## Bi$_{4}$Sb$_{3}$Te in P-3m1
r2SCAN+rVV10 results
ΔE$_{f}$: -0.06 eV per atom

## Zr$_{2}$Zn$_{2}$Al in Cmmm, (111) slab
r²SCAN results
WF: 4.02 eV

## Nd3ZnO in Cmcm, (130) surface
r2SCAN+rVV10 results
γ$_{surf}$: 1.10 J m⁻²

## C15 ZrIr$_{2}$, (210) slab
r²SCAN results
γ$_{surf}$: 2.22 J m⁻²

## CaMgAl in Imma
r²SCAN results
average volume per atom: 24.2 A^3/atom

## LaMg$_{6}$Zn$_{2}$ in P4/mmm, (112) slab
r²SCAN results
remark: on (112), next to La and Mg
r2SCAN H$_{2}$(g) dissociative chemisorption barrier: 0.014 eV
dissociation barrier of adsorbed H$_{2}$ (r2SCAN): 0.16 eV
energy of the H$_{2}$ dissociation transition state with the r2SCAN functional: 0.01 eV

## ordered TiGe$_{0.5}$Si$_{1.5}$ in Pmmn
revTPSS results
ΔE$_{f}$: -0.66 eV per atom

## ordered In$_{0.5}$Al$_{0.5}$N in Pna2$_{1}$, (320) slab
r²SCAN results
γ$_{surf}$: 1.93 J m⁻²

## tetradymite-type Bi2Te2Se in R-3m, interstitial H
the study of a defect in DD-RSH-CAM (with r2SCAN+rVV10's lattice and size correction) results
formation energy of interstitial H⁺ with the Fermi level at the valence band maximum (DD-RSH-CAM, H$_{2}$ gas reference): 1.13 eV

## Mg$_{2}$CuZn in Cmcm
r²SCAN results
average volume per atom: 16.5 A^3/atom

## Th$_{2}$CI$_{3}$ in C2/m, (40-1) slab
r2SCAN+D4 results
WF: 3.61 eV

## CaLa$_{8}$Sc$_{7}$O$_{24}$ in P-1, (201) slab
GGA-PBEsol results
WF: 5.75 eV

## UPt in Cmcm, (101) slab
r²SCAN results
WF: 3.29 eV

## Sr$_{3}$Fe$_{2}$O$_{5}$ in Immm
r2SCAN+rVV10 results
average volume per atom: 14.3 A^3/atom

## B1 PbS, (100) slab
HSE06, as a correction to r2SCAN+rVV10 results
HSE06 ionization potential of the most stable surface: 4.39 eV
E$_{vac}$ − E$_{C}$ (HSE06): 3.56 eV
observed: PbS (Fm-3m): ionisation energy 5 eV (photoemission threshold), electron affinity 4.6 eV (300 K)

## LiPdPt$_{6}$ in Fm-3m
r²SCAN results
ΔE$_{f}$: -0.27 eV per atom

## Cr2GeO6 in P42/mnm
r²SCAN results
ΔE$_{f}$: -2.03 eV per atom

## Nd$_{5}$BiTe$_{4}$ in Immm
r2SCAN+rVV10 results
ΔE$_{f}$: -1.60 eV per atom

## ordered In$_{1.5}$Ga$_{0.5}$O$_{3}$ in Ia-3
DD-RSH-CAM with spin-orbit coupling results
calculated DD-RSH-CAM E$_{g}$(min. direct) − E$_{g}$(fundamental): 0.08 eV

## ZrS5 in Cmcm, (021) surface
r2SCAN+D4 results
remark: perhaps lowered by a distortion
γ$_{surf}$: 0.15 J m⁻²

## MnP-type PtGe, (011) slab
r2SCAN+rVV10 results
WF: 4.87 eV

## Mg2InSbN4 in Pc
r²SCAN results
calculated smallest direct band-gap energy E$_{g}$,dir: 1.63 eV

## YIr$_{3}$Ga$_{2}$ in P6/mmm, (10-11) slab
r²SCAN results
remark: on the YIr2 side of (10−11), O next to Y, H to Ir
dissociation barrier of adsorbed H$_{2}$O (r2SCAN): 0.28 eV
energy of the H$_{2}$O dissociation transition state with the r2SCAN functional: -0.876 eV
E$_{FS}$(H$_{2}$O dissociation, adjacent fragments, r²SCAN): -1.65 eV

## realgar (As$_{4}$S$_{4}$) in P2$_{1}$/c, substitutional ruthenium on the arsenic site ($\mathrm{Ru_{As}}$)
r2SCAN+rVV10, against HSE06's band edges results
donor CTL below the CB minimum: 1.87 eV
acceptor transition level relative to the valence band maximum: 0.96 eV
depth of the defect's deepest level from the nearer band edge: 0.96 eV
peak emission energy E$_{em}$ of the defect: 1.04 eV
classical capture barrier height in the configuration coordinate diagram: 1.05 eV

## YSc$_{2}$Sb in Cmcm
r2SCAN+rVV10 results
ΔE$_{f}$: -0.76 eV per atom

## rhombohedral Ca$_{3}$SiO$_{5}$ in R3m
r2SCAN+rVV10 results
remark: with most of the surface rearranged
equilibrium crystal shape (ECS) flatness: 1.017

## Sc5Zr4N10 in C2/m, (010) surface
the study of adsorption in HSE06 (starting from r2SCAN's structures) results
E$_{ads}$ of CO (HSE06): -1.303 eV

## Bi$_{8}$CoIn$_{3}$Nb$_{4}$O$_{28}$ in P2
r²SCAN results
crystal density: 7.76 g/cm3
signed distance to the hull of all other phases (positive above): 19 meV/atom
crystal binding energy relative to isolated atoms: 5.00 eV per atom

## TiNi6Zn in Cmmm, (011) surface
r²SCAN results
WF: 4.76 eV

## tetragonal BaWO$_{4}$
r²SCAN results
calculated smallest direct band-gap energy E$_{g}$,dir: 5.28 eV

## InVO$_{4}$ in Cmcm
PBE0 results
average volume per atom: 13.6 A^3/atom
observed: volume 13.53 Å³/atom (diffraction)

## Bi3AsTe6 in Pm
r²SCAN results
ΔE$_{f}$: -0.18 eV per atom